cubic NO2 [Im-3]
functional: r²SCAN+D4
wavenumber of the most intense Raman band in the region above 50 cm⁻¹: 85 1/cm
scattering efficiency S of the strongest band at Raman shifts above 50 cm⁻¹: 716.6 10⁻⁹ per cm and steradian
total Raman scattering efficiency above 50 cm⁻¹ (excluding LO modes): 1769.4 10⁻⁹ per cm and steradian
contribution of the strongest Raman mode to the total peak area above 50 cm⁻¹ (without longitudinal optical modes): 41 %
highest Γ-point phonon frequency without LO–TO splitting: 1798 1/cm
experiment: highest zone-centre phonon 1724 cm⁻¹ (Raman)

(PH₂Cl)(PCl₃)(POCl₃)·H₂O [P1]
functional: r²SCAN+D4
wavenumber of the most intense Raman band in the region above 50 cm⁻¹: 483 1/cm
scattering efficiency S of the strongest band at Raman shifts above 50 cm⁻¹: 86.1 10⁻⁹ per cm and steradian
total Raman scattering efficiency above 50 cm⁻¹ (excluding LO modes): 826.6 10⁻⁹ per cm and steradian
contribution of the strongest Raman mode to the total peak area above 50 cm⁻¹ (without longitudinal optical modes): 10 %
highest Γ-point phonon frequency without LO–TO splitting: 3572 1/cm

Nb₃N₅ (niobium nitride) [Cmcm]
functional: r²SCAN
wavenumber of the most intense Raman band in the region above 50 cm⁻¹: 142 1/cm
scattering efficiency S of the strongest band at Raman shifts above 50 cm⁻¹: 18327.9 10⁻⁹ per cm and steradian
total Raman scattering efficiency above 50 cm⁻¹ (excluding LO modes): 51666.1 10⁻⁹ per cm and steradian
area fraction of the strongest peak in the Raman spectrum: 35 %
highest Γ-point phonon frequency without LO–TO splitting: 843 1/cm

dibismuth tetroxide [C2/c]
functional: r²SCAN+D4
wavenumber of the most intense Raman band in the region above 50 cm⁻¹: 596 1/cm
scattering efficiency S of the strongest band at Raman shifts above 50 cm⁻¹: 15664.4 10⁻⁹ per cm and steradian
total Raman scattering efficiency above 50 cm⁻¹ (excluding LO modes): 31887.5 10⁻⁹ per cm and steradian
contribution of the strongest Raman mode to the total peak area above 50 cm⁻¹ (without longitudinal optical modes): 49 %
highest Γ-point phonon frequency without LO–TO splitting: 596 1/cm